When WRu2 (space group P-1, No. 2) is calculated with HISS, the theoretical band gap is 0.00 eV.

When LuWO4 (space group P2/c, No. 13) (+0.8% biaxial strain in the (010) plane) is calculated with BEEF-vdW, the density of states within about 0.4 eV of the Fermi level is 0.488 states/eV per atom, the energy relative to the unstrained cell is 1.074 meV/atom and the mean in-plane stress, positive in tension is 2.018 GPa.

When Cd2Pd3Si (space group R-3m, No. 166) is calculated with GGA-PBEsol, the density of states within about 0.4 eV of the Fermi level is 0.289 states/eV per atom and the highest zone-centre vibration of the computed cell is 419.1 cm⁻¹.

When Ga2B2AsBi3 (space group C2, No. 5) is calculated with r2SCAN+SOC, the density of states within about 0.2 eV of the Fermi level is 0.029 states/eV per atom.

When MnSn4 (space group Fmmm) is calculated with optB86b-vdW, the density of states within about 0.4 eV of the Fermi level is 0.604 states/eV per atom and the largest spin moment on one atom is 2.412 μB.

We ran PET-OMAD-S (machine-learned potential) on Pb2CGe (space group R3m) and found that its shear modulus (Hill average) is 20.11 GPa, its Young's modulus (Hill average) is 53.66 GPa, its elastic constant C11 is 74.99 GPa, its elastic constant C12 is 37.14 GPa, its elastic constant C13 is 41.32 GPa and its elastic constant C33 is 100.9 GPa.

When CoAl2Cu (space group P4/mmm, No. 123) is calculated with HISS, the density of states within about 0.4 eV of the Fermi level is 0.183 states/eV per atom, the spin polarisation near the Fermi level is -15.45 % and the largest spin moment on one atom is 1.323 μB.

When InGa2SbAs2 (space group Cm) is calculated with PET-OMat-S (machine-learned potential) (remark: without LO-TO splitting), the highest zone-center phonon frequency is 241 cm⁻¹.

When CuAl2-type CuIn2 (space group I4/mcm) is calculated with HSE (remark: without LO-TO splitting), the highest zone-center phonon frequency is 168 cm⁻¹.

We ran SCAN on Mg4Zn3O7 (space group I4/mmm, No. 139) and found that its theoretical smallest direct gap is 3.484 eV.

Measurements on ScSi2 (P6/mmm) find a volume of 15.02 Å³/atom (diffraction). We ran SG4 on ScSi2 (scandium disilicide) (space group Cmcm, No. 63) and found that its volume is 16.1 Å³ per atom.

When FeNiPd2P2 (space group P-4m2, No. 115) is calculated with GGA-PBEsol, the theoretical band gap is 0.00 eV.

When Mo4SnPb3O16 (space group R3) is calculated with GGA-PBEsol, the mean electronic relative permittivity is 4.561, the long-wavelength refractive index (mean over directions) is 2.135 and the birefringence (extraordinary less ordinary index) is -0.027.

We ran PET-OMAD-S (machine-learned potential) on CsLiTeBrCl5 (space group P1, No. 1) and found that its shear modulus (Hill average) is 4.55 GPa, its Young's modulus (Hill average) is 12.17 GPa, its highest zone-centre vibration of the computed cell is 299.3 cm⁻¹, its energy of mixing from CsLiTeCl6 and CsLiTeBr6 in the P312 structure is -1.071 meV/atom, its Poisson's ratio (Hill average) is 0.337 and its longitudinal speed of sound in a polycrystal is 2.514 km/s.

When ZrCu3S4 (space group P-43m, No. 215) (on the lattice of TiCu3S4) is calculated with optB88-vdW (remark: doubtful: the average over energy may be far from the value at the Fermi level itself, and can even change the other way), the density of states within about 0.2 eV of the Fermi level is 0.951 states/eV per atom.

When Sr3GeO (space group Imma, No. 74) (on the lattice of Ba3GeO) is calculated with HSEsol+SOC, the theoretical band gap is 0.50 eV.